Crystal, Space group, Functional, Result, observed
anatase-type ZrO2, -, rigid-ion Morse (force field), volume 14 Å³ per atom, ZrO2 (P21/c): volume 11.88 Å³/atom (diffraction)
RhAl2, "Fm-3m, no. 225", WC, mean density of states in a window of roughly ±0.4 eV centred on E_F 0.454 states/eV per atom, -